DFT results

Compound	Symmetry	Case	Theory	Remark	Result	experiment
Cl₃CsIn	I4/m, tetragonal	-	r2SCAN	-	a 17.076 Å; c 11.094 Å	-
spinel S₄Sc₂Zn	-	-	r2SCANh	-	atomic volume 20.6 Å3/atom	-
corundum-type vanadium sesquioxide	R3̄c, rhombohedral	-	RPBE	-	spin moment of vanadium 1.25 μ_B	ordered moment = 1.2 μB (for V)
Hg2SO4	P2/c	-	r2SCAN+D4	-	atomic volume 16.6 Å3/atom	volume = 16.59 Å³/atom (295 K, diffraction)
cobalt(II) fluoride	P4₂/mnm, tetragonal	-	HSE06+D3	D3 may have made this false; near a switch in D3	C33 207 GPa; C44 40.1 GPa; C66 92.0 GPa	-
europium iron garnet (Eu₃Fe₅O₁₂)	-	-	r2SCAN+U	-	a 12.519 Å	a = 12.498 Å (garnet)
RuSe2	Pa-3	-	vdW-DF3-opt2	-	atomic volume 17.7 Å3/atom	volume = 17.42 Å³/atom (diffraction)
InPd₂Zr	Fm3̄m, cubic	-	MS2	-	E_f -0.73 eV/atom	-
zircon-type ZrSiO₄	-	on the r2SCAN structure	DD-RSH-CAM with spin-orbit coupling	-	calculated min. direct gap 8.35 eV	-
B₁₂H₁₀O₂₄Zn	P2₁/c, monoclinic	-	BLYP	-	atomic volume 9.6 Å3/atom	volume = 8.94 Å³/atom (296 K, diffraction)
BaHgS₂	Pmc2₁, orthorhombic	-	HSE06+D3	-	E_f -1.42 eV/atom	-
pentavanadium trisilicide	I4/mcm, tetragonal	-	PBE+D3	-	a 9.278 Å; c 4.657 Å	a = 9.41, c = 4.747 Å (W5Si3 type)
KSbSe₂	P1̄, triclinic	-	LAK	it relaxed far from the starting structure	calculated E_g 1.46 eV	-
Mn3Si	Fm-3m	-	LDA	-	spin moment of manganese 1.68 μ_B	ordered moment = 1.72 μB (D0_3, for Mn, 4.2 K, C site)
CsCl-type cesium bromide	-	-	rVV10	-	TO(Γ) frequency 77.3 cm-1	zone-centre TO phonon = 2.25 THz (CsCl type, infrared absorption)
rock-salt LiCl	Fm-3m	on the r2SCAN structure	G0W0@r2SCAN	-	calculated min. direct gap 9.60 eV	band gap = 9.4 eV (rock salt, mostly low-temperature values)